Simulation summary

compound	symmetry	system	observed	functional	result
trigonal ordered Zn$_{0.5}$Cd$_{0.5}$Se$_{0.5}$Te$_{0.5}$	P3m1, No. 156	-	-	PBEsol	unit-cell edge length a 4.283 angstrom; c lattice constant 21.23 angstrom; crystal density 5.677 g/cc; ⟨d$_{NN}$⟩ 2.572 angstrom; minimum first-shell distance around Cd 2.617 angstrom; longest Cd–neighbour distance in the first coordination sphere 2.804 angstrom
BiCr6SbO12	F-43m	-	-	PBE+U	unit-cell edge length a 9.950 angstrom
KLaRu2Se6	P4/mmm	-	-	PBE	unit-cell edge length a 4.881 angstrom; c lattice constant 10.17 angstrom; crystal density 5.854 g/cc; ⟨d$_{NN}$⟩ 2.651 angstrom
rhombohedral MoTiLi$_2$O$_6$	R3, No. 146	-	-	PBE	unit-cell edge length a 5.108 angstrom; c lattice constant 13.76 angstrom; crystal density 4.063 g/cc; ⟨d$_{NN}$⟩ 1.869 angstrom; minimum first-shell distance around Mo 1.805 angstrom; longest Mo–neighbour distance in the first coordination sphere 1.805 angstrom
monoclinic ordered Na$_{0.5}$Li$_{0.5}$IrO$_2$	P2/m, No. 10	-1.2% biaxial strain in the (010) plane	-	PBE	unit-cell edge length a 5.129 angstrom; lattice parameter b 3.246 angstrom; c lattice constant 5.520 angstrom; crystal density 9.264 g/cc; ⟨d$_{NN}$⟩ 2.141 angstrom; minimum first-shell distance around Ir 2.073 angstrom
rhombohedral CrTiN$_2$	R-3m, No. 166	at 3 GPa	-	PBEsol	unit-cell edge length a 2.970 angstrom; c lattice constant 13.77 angstrom; crystal density 6.056 g/cc; ⟨d$_{NN}$⟩ 2.053 angstrom; minimum first-shell distance around N 2.043 angstrom; longest N–neighbour distance in the first coordination sphere 2.084 angstrom
trigonal Se	P3$_2$21, No. 154	-2% uniaxial strain along [0001]	unstrained Se (hexagonal (gray, γ), P3121): a = 4.35, c = 4.96 Å (291 K); unstrained Se (metallic, P3121): density = 4.79 g/cm³ (298 K)	PBE+D3(BJ)	unit-cell edge length a 4.089 angstrom; c lattice constant 5.031 angstrom; crystal density 5.399 g/cc; ⟨d$_{NN}$⟩ 2.436 angstrom; minimum first-shell distance around Se 2.436 angstrom; longest Se–neighbour distance in the first coordination sphere 2.436 angstrom
Hf2ZrTaO8	Amm2	-3% uniaxial strain along [010]	-	PBEsol	unit-cell edge length a 3.628 angstrom; lattice parameter b 6.921 angstrom; c lattice constant 10.27 angstrom; crystal density 9.754 g/cc; ⟨d$_{NN}$⟩ 2.047 angstrom; minimum first-shell distance around Zr 2.065 angstrom
GeSi3	P2/m	-0.5% uniaxial strain along [100]	-	PBE	unit-cell edge length a 6.412 angstrom; lattice parameter b 3.911 angstrom; c lattice constant 6.755 angstrom; crystal density 3.075 g/cc; ⟨d$_{NN}$⟩ 2.376 angstrom; minimum first-shell distance around Si 2.342 angstrom
Ta3AlC2	P63/mmc	+2% uniaxial strain along [0001]	unstrained Ta3AlC2 (P63/mmc): a = 3.09, c = 19.135 Å (293 K, diffraction), density = 12.2 g/cm³ (theoretical density from lattice parameters)	r2SCAN	unit-cell edge length a 3.077 angstrom; c lattice constant 19.58 angstrom; crystal density 12.28 g/cc; ⟨d$_{NN}$⟩ 2.314 angstrom; minimum first-shell distance around Al 2.892 angstrom; longest Al–neighbour distance in the first coordination sphere 3.077 angstrom
WMo3STe7	P3m1	-	-	rev-vdW-DF2	unit-cell edge length a 3.488 angstrom; c lattice constant 27.72 angstrom; crystal density 7.943 g/cc; ⟨d$_{NN}$⟩ 2.684 angstrom
monoclinic V$_2$CrInO$_8$	C2/m, No. 12	-	-	PBEsol	unit-cell edge length a 8.363 angstrom; lattice parameter b 5.620 angstrom; c lattice constant 6.355 angstrom; crystal density 4.410 g/cc; ⟨d$_{NN}$⟩ 1.766 angstrom; β angle of the conventional unit cell 90.24 deg
ZrGeSi2O8	C2/m	at 8 GPa	-	r2SCAN	unit-cell edge length a 8.670 angstrom; lattice parameter b 5.770 angstrom; c lattice constant 4.381 angstrom; crystal density 5.277 g/cc; ⟨d$_{NN}$⟩ 1.807 angstrom; minimum first-shell distance around O 1.738 angstrom
monoclinic TiO	-	-1% biaxial strain in the (001) plane	TiO (monoclinic vacancy-ordered TiO, C2/m): a = 5.862, b = 4.143, c = 9.342 Å (A12/m1 setting, X-ray powder diffraction, on the paper's own axes); unstrained TiO (α, monoclinic, C2/m): density = 4.93 g/cm³ (theoretical density)	r2SCAN	unit-cell edge length a 9.226 angstrom; lattice parameter b 4.095 angstrom; c lattice constant 5.881 angstrom; crystal density 4.998 g/cc; ⟨d$_{NN}$⟩ 2.034 angstrom; minimum first-shell distance around O 1.991 angstrom
monoclinic Al$_6$Cu$_2$Ir	P2/m, No. 10	at 4 GPa	-	r2SCAN	unit-cell edge length a 5.016 angstrom; lattice parameter b 4.173 angstrom; c lattice constant 6.829 angstrom; crystal density 5.609 g/cc; ⟨d$_{NN}$⟩ 2.474 angstrom; minimum first-shell distance around Al 2.444 angstrom
PbSi4C5	R3m	-1.2% biaxial strain in the (0001) plane	-	PBE	unit-cell edge length a 3.175 angstrom; c lattice constant 40.13 angstrom; crystal density 5.399 g/cc; ⟨d$_{NN}$⟩ 1.911 angstrom; minimum first-shell distance around Si 1.840 angstrom; longest Si–neighbour distance in the first coordination sphere 1.936 angstrom
MoVSn2Se8	Pm	+0.8% biaxial strain in the (001) plane	-	rev-vdW-DF2	unit-cell edge length a 8.899 angstrom; lattice parameter b 3.572 angstrom; c lattice constant 8.850 angstrom; crystal density 6.001 g/cc; ⟨d$_{NN}$⟩ 2.595 angstrom; minimum first-shell distance around V 2.449 angstrom
monoclinic Cd$_4$BeSe$_2$Te$_3$	Cm, No. 8	-1% uniaxial strain along [001]	-	r2SCAN	unit-cell edge length a 22.81 angstrom; lattice parameter b 4.387 angstrom; c lattice constant 6.170 angstrom; crystal density 5.580 g/cc; ⟨d$_{NN}$⟩ 2.572 angstrom; minimum first-shell distance around Cd 2.662 angstrom
tetragonal Mg$_2$Na$_2$CS	P4mm, No. 99	-	-	PBEsol	unit-cell edge length a 4.081 angstrom; c lattice constant 6.470 angstrom; crystal density 2.137 g/cc; ⟨d$_{NN}$⟩ 2.444 angstrom
tetragonal La$_2$Na$_2$Si$_3$O$_{10}$	I4/mmm, No. 139	-	-	r2SCAN	unit-cell edge length a 3.527 angstrom; c lattice constant 29.37 angstrom; crystal density 5.162 g/cc; ⟨d$_{NN}$⟩ 1.892 angstrom; minimum first-shell distance around Na 2.282 angstrom; longest Na–neighbour distance in the first coordination sphere 2.507 angstrom
2H-Ag	-	+1.5% biaxial strain in the (0001) plane	unstrained Ag (P63/mmc): a = 2.93, c = 4.79 Å (diffraction); unstrained Ag (cubic close-packed, Fm-3m): density = 10.5 g/cm³	PBEsol	unit-cell edge length a 2.914 angstrom; c lattice constant 4.623 angstrom; crystal density 10.54 g/cc; ⟨d$_{NN}$⟩ 2.859 angstrom; minimum first-shell distance around Ag 2.859 angstrom; longest Ag–neighbour distance in the first coordination sphere 2.914 angstrom
cubic Cr$_4$Zn$_3$CaO$_{12}$	Im-3, No. 204	-	-	PBE+U	unit-cell edge length a 7.410 angstrom
rhombohedral ordered K$_{0.5}$Li$_{0.5}$O$_4$Cl	R-3m, No. 166	at 5 GPa	-	PBEsol	unit-cell edge length a 5.112 angstrom; c lattice constant 17.98 angstrom; crystal density 2.999 g/cc; ⟨d$_{NN}$⟩ 1.613 angstrom; average distance from the Cl site to its 4 nearest neighbors 1.451 angstrom
Y6ScInN8	C2/m	-	-	PBE	unit-cell edge length a 22.29 angstrom; lattice parameter b 3.426 angstrom; c lattice constant 5.946 angstrom; crystal density 5.915 g/cc; ⟨d$_{NN}$⟩ 2.392 angstrom; β angle of the conventional unit cell 95.39 deg